Computed values

BiTaO4 (Pnna) by MS2 -> lattice constant a 5.651 Å, lattice constant b 11.754 Å, lattice constant c 4.969 Å; vs observed: a = 5.638, b = 11.773, c = 4.961 Å (diffraction, on the paper's own axes)
AlB2-type ScB2 (P6/mmm) by optB88-vdW -> lattice constant a 3.139 Å, lattice constant c 3.526 Å; vs observed: a = 3.148, c = 3.515 Å (298 K)
chalcopyrite LiInTe2 by r2SCAN -> lattice constant a 6.524 Å, lattice constant c 12.674 Å; vs observed: a = 6.418, c = 12.498 Å (chalcopyrite)
NaGe3P3 (Pmc21) by r²SCAN+rVV10 -> lattice constant a 3.618 Å, lattice constant b 8.320 Å, lattice constant c 10.356 Å; vs observed: a = 3.628, b = 8.407, c = 10.332 Å (93 K, diffraction, on the paper's own axes)
A15 Nb3Sn by r2SCAN -> lattice constant a 5.304 Å; vs observed: a = 5.29 Å
Bi2Ga4O9 (No. 55) by vdW-DF-cx -> lattice constant a 7.912 Å, lattice constant b 8.354 Å, lattice constant c 5.935 Å; vs observed: a = 7.733, b = 8.173, c = 5.823 Å (293 K, diffraction, on the paper's own axes)
Cr2AlC MAX phase (P63/mmc) by revPBE+D3 -> lattice constant a 2.802 Å, lattice constant c 12.560 Å; vs observed: a = 2.863, c = 12.83 Å (powder XRD)
Ru3Sn7 (No. 229) by PBEsol -> lattice constant a 9.341 Å; vs observed: a = 9.351 Å (Ir3Sn7 type (D8f))